Compound  Symmetry  System  lab value  Functional  Average volume per atom [Å3/atom]
InGa2AlO6  Cm  -  -  MACE-MPA-0+D3(BJ) (machine-learned potential)  11.2
Au3CuSn4  P-3m1  -  -  PBE  22.6
ordered Zr0.5Ti0.5O2  Pmn2_1  -  -  PBE  11.9
cubic sodium selenoantimonate  I-43m  -2.4% biaxial strain in the (001) plane  unstrained Na3SbSe4 (I-43m): volume = 26.38 Å³/atom (diffraction)  PBEsol  25.7